According to r2SCAN+rVV10, NiIn2 (space group Fm-3m) ((001) in-plane biaxial strain of -1%) has a density of states within about 0.2 eV of the Fermi level of 0.418 states/eV per atom, a mean Fermi velocity of 10.24 10⁵ m/s, an energy relative to the unstrained cell of 2.130 meV/atom and a mean in-plane stress, positive in tension of -1.759 GPa.

According to HSE06, Ni3In2Sn (space group P6/mmm) has a density of states within about 0.2 eV of the Fermi level of 0.380 states/eV per atom.

At the HSE06 level, LuZnGa5 (space group P4/mmm) shows a density of states within about 0.2 eV of the Fermi level of 0.269 states/eV per atom.

At the LDA level, PtNiAgAl3 (space group P4mm) (on the lattice of PtNiCuAl3) shows a density of states within about 0.2 eV of the Fermi level of 0.273 states/eV per atom.

According to HSE12s, Co3AsTe4 (space group I-42m) has a density of states within about 0.2 eV of the Fermi level of 0.470 states/eV per atom, a spin polarisation near the Fermi level of -91.68 % and a largest spin moment on one atom of 2.716 μB.

At the r2SCAN level, Zr5Mo (space group Cmmm) shows a density of states within about 0.2 eV of the Fermi level of 1.102 states/eV per atom.

At the HSE12s level, Zr2Ti3VO2 (space group Imm2) (-3.6% strain along the [010] axis, no transverse cell relaxation) shows a density of states within about 0.2 eV of the Fermi level of 0.429 states/eV per atom.

According to WC, BaNi3Ag2 (space group P6/mmm) (in the BaPt3Ag2 lattice) has a density of states within about 0.2 eV of the Fermi level of 1.145 states/eV per atom, a spin polarisation near the Fermi level of -49.24 % and a largest spin moment on one atom of 0.234 μB.

According to HSE06, NbW2 (space group Cmme) has a density of states within about 0.2 eV of the Fermi level of 0.399 states/eV per atom.

At the LDA (VWN) level, molybdenum (+1% [110] uniaxial strain) shows a density of states within about 0.2 eV of the Fermi level of 0.637 states/eV per atom, a mean Fermi velocity of 7.852 10⁵ m/s, a Drude plasma energy (mean over directions) of 8.622 eV and a resistivity times mean free path, ρλ (mean over directions) of 6.050 10⁻¹⁶ Ω m². Experimentally, Mo (Im-3m) has a product of resistivity and mean free path of 7.7 10⁻¹⁶ Ω m² (film, 295 K, by Fuchs' model, Fuchs-Sondheimer fit of resistivity against thickness). Experimentally, unstrained Mo (Im-3m) has a plasma energy of 7.2 eV (295 K, Drude fit).

According to WC, RhIn2 (space group P4/mmm) (in the CoIn2 lattice) has a density of states within about 0.2 eV of the Fermi level of 0.438 states/eV per atom and a mean Fermi velocity of 8.050 10⁵ m/s.

At the BEEF-vdW level, In4NP3 (space group R3m) ((0001) in-plane biaxial strain of +1%) (remark: doubtful: the average over energy may be far from the value at the Fermi level itself, and can even change the other way) shows a density of states within about 0.2 eV of the Fermi level of 0.056 states/eV per atom.